Computed values

| Compound | Symmetry | System | experimental value | Method | Remark | V/N [A^3/atom] |
|---|---|---|---|---|---|---|
| Gd2B3C2 | Cmmm | +0.75% uniaxial strain along [001] | - | CHGNet 0.3.0 (machine-learned potential) | - | 12.4 |
| cadmium lead selenide (CdPb4Se5) | I4/mmm | biaxially strained by +1% in the (110) plane | - | DFT-r2SCAN | - | 28.9 |
| IrCo4Ni2 intermetallic | R3m | biaxially strained by -2% in the (0001) plane | - | DFT-r2SCAN | - | 11.1 |
| Sn5SiN8 | R-3m | - | - | PET-OMat-S (machine-learned potential) | - | 12.7 |
| zirconium titanium tin selenide (ZrTiSnSe6) | P3m1 | - | - | rev-vdW-DF2 | - | 24.4 |
| SrNb6O16 | Amm2 | - | - | DFT-PBEsol | - | 12.8 |
| VRh7 intermetallic | P-6m2 | - | - | SevenNet-l3i5 (machine-learned potential) | - | 14.0 |
| CO2-III | Cmce | -2.4% uniaxial strain along [100] | unstrained CO2 (Pa-3): volume 14.82 Å³/atom (150 K, diffraction) | HSE06+D3 | - | 15.0 |
| URuGa5 intermetallic | P4/mmm | - | - | DFT-r2SCAN | not the ground state; doubtful | 18.1 |
| BaBiO3 | Pm-3m | - | BaBiO3 (C2/m): volume 16.35 Å³/atom (diffraction) | MACE-MPA-0 (machine-learned potential) | - | 17.3 |
| tantalum niobium nitride (TaNbN2) | Cm | - | - | PET-OMAD-S (machine-learned potential) | - | 12.8 |
| manganese hafnium fluoride (MnHfF6) | Fm-3m | parallel magnetic moments | - | LDA+U | - | 16.5 |
| WCo4 intermetallic | I4/m | - | - | DFT-PBEsol | - | 11.1 |
| As2S2Se | R3m | biaxially strained by +0.5% in the (0001) plane | - | SevenNet-0+D3(BJ) (machine-learned potential) | - | 21.2 |
| C54 TiGe2 | Fddd | -0.5% biaxial strain in the (010) plane | unstrained TiGe2 (Fddd): volume 15.97 Å³/atom (diffraction) | DFT-HSE06 | - | 15.6 |
| In2Ge2S7 | Fd-3m | P = 4 GPa | - | DFT-r2SCAN | - | 19.6 |